compound & symmetry & theory & result & measured \\
\hline
Ti$_{3}$Ir$_{2}$Si$_{3}$ & Cmcm & r2SCAN & average interband contribution to Im(ε) in the 800–2500 nm range 27 & - \\
KLuCoO$_{3}$ & Cmcm & r2SCAN+U & 3d orbital population per Co atom (occupied states) 7.2; occupied Co 3d band centre relative to the VBM -3.30 eV; 2p orbital population per O atom (occupied states) 5.1; occupied O 2p band centre relative to the VBM -2.83 eV & - \\
Ca$_{2}$MgAl$_{2}$Si$_{3}$O$_{12}$ & P$\bar{1}$ & r2SCAN & 3p orbital population per Al atom (occupied states) 0.7; occupied Al 3p band centre relative to the VBM -3.61 eV; 3p orbital population per Si atom (occupied states) 0.9; occupied Si 3p band centre relative to the VBM -4.37 eV; 2p orbital population per O atom (occupied states) 5.2; occupied O 2p band centre relative to the VBM -2.50 eV & - \\
Sr2CdIrO6 & P21/c & r2SCAN shifted to the HSE06 gap & theoretical absorption onset relative to the band gap 0.14 eV; direct optical absorption onset E$_{onset}$ at 10 μm⁻¹ 2.35 eV; direct absorption coefficient at 589 nm 0.36 per μm; η$_{max}$ of an ideal 0.5 μm thick solar cell (direct transitions only) 18.4 % & - \\
Cs$_{2}$SbI$_{5}$ & I4mm & r2SCAN+rVV10 & theoretical smallest direct gap including spin–orbit coupling (SOC) 2.21 eV & - \\
V2Mn4Al3 & P-3m1 & r2SCAN+SOC & m$_{L}$(V) with spins along the c direction -0.021 μ_B; m$_{orb}$(V) for M ∥ a -0.019 μ_B & - \\
LaIrAl$_{2}$ & Cmcm & r2SCAN & N(E$_{F}$) 0.72 per eV per atom & - \\
Bi$_{2}$TeO$_{5}$ & P2$_{1}$/c & r2SCAN+SOC & r²SCAN bandgap including SOC 2.18 eV & Bi2TeO5 (Aem2): band gap 3.21 eV \\
Cs1 La1 Mg1 Se3 & Cmcm, orthorhombic & HSE06 & theoretical E$_{g}$ 3.37 eV & - \\
t-Na$_{3}$PS$_{4}$ & - & r2SCAN shifted to the HSE06 gap & n$_{∞}$ 2.03; clamped-ion dielectric permittivity ε(∞) 4.12; 589 nm refractive index 2.09; long-wavelength birefringence 0.010; birefringence (λ = 589 nm) 0.011; Abbe value 23 & - \\
Ba2Sc2Bi2As & I4/mmm & r2SCAN+rVV10 & 5p orbital population per Ba atom (occupied states) 6.0; band center ε_5p − E$_{F}$ of occupied Ba states -14.76 eV; 3d orbital population per Sc atom (occupied states) 1.8; band center ε_3d − E$_{F}$ of occupied Sc states -2.64 eV; 6s orbital population per Bi atom (occupied states) 1.8; band center ε_6s − E$_{F}$ of occupied Bi states -11.07 eV & - \\
V$_{5}$GaC$_{2}$ & Immm & r2SCAN & ε″ (interband, 0.5 eV) 75; ε″ (interband, 0.75 eV) 58; ε″ (interband, 1 eV) 40; ε″ (interband, 1.25 eV) 33; ε″ (interband, 1.5 eV) 27; ε″ (interband, 2 eV) 23 & - \\